| Compound | Space group | Functional | Heat of formation [eV atom⁻¹] | experiment |
|---|---|---|---|---|
| Zr4ZnO2 | Cmcm, no. 63 | DFT (r2SCAN) | -1.7 | - |
| MnFeB2 | Amm2, no. 38 | DFT (r2SCAN) | -0.4 | - |
| PuMo2Si2C | P4/mmm, no. 123 | DFT (r2SCAN) | -0.5 | - |
| SO2 (sulphur dioxide) | Aea2, no. 41 | r2SCAN+D4 | -1.1 | - |
| wurtzite lithium iodide | - | r2SCAN+rVV10 | -1.4 | LiI (cubic, Fm-3m): formation enthalpy = -270.3 kJ/mol (298 K) |
| MgCoZn | Imma, no. 74 | DFT (r2SCAN) | -0.1 | - |
| Nb5Pd4P4 | I4/m | DFT (r2SCAN) | -0.8 | - |
| Na7O2Cl3 | I4/mmm, no. 139 | DFT (r2SCAN) | -1.7 | - |
| ScAl2CON | R3m, no. 160 | DFT (r2SCAN) | -1.8 | - |
| Ti2Fe3Si | P6_3/mmc, no. 194 | DFT (r2SCAN) | -0.5 | Ti2Fe3Si (alloy, P63/mmc): formation enthalpy = -335.4 kJ/mol (isoperibolic calorimetry) |
| Sr2IrO5 | Pnma, no. 62 | r2SCAN+rVV10 | -2.1 | - |
| β-CoSn3 | - | DFT (r2SCAN) | 0.1 | - |
| Nb3Fe8Al | P3m1, no. 156 | DFT (r2SCAN) | -0.1 | - |
| YMgIn | P-62m, no. 189 | r2SCAN+rVV10 | -0.5 | - |
| Ag2BeSnTe4 | I-42m, no. 121 | DFT (r2SCAN) | -0.2 | - |
| La3PdIn | Pm-3m | DFT (r2SCAN) | -0.4 | - |
| ThCr2Si2-type BaCo2As2 | - | DFT (r2SCAN) | -0.6 | - |
| MnF4 | I41/a | r2SCAN+U | -2.4 | MnF4 (phase not stated): formation enthalpy = -1108 kJ/mol (298 K) |
| monoclinic aluminium niobate | C2/m, no. 12 | DFT (r2SCAN) | -3.0 | - |
| Fe13Ge2 | P-1, no. 2 | DFT (r2SCAN) | 0.0 | - |
| titania(B) | - | hybrid DFT (HSE06) | -3.2 | TiO2 (phase not stated): formation enthalpy = -944 kJ/mol (298 K) |
| AsSe2 | P2_1, no. 4 | r2SCAN+rVV10 | -0.1 | - |
| anti-K2NiF4-type Ca4As2O | - | r2SCAN+rVV10 | -2.0 | - |
| Fe3Pd13 | P4/mmm | DFT (r2SCAN) | -0.1 | - |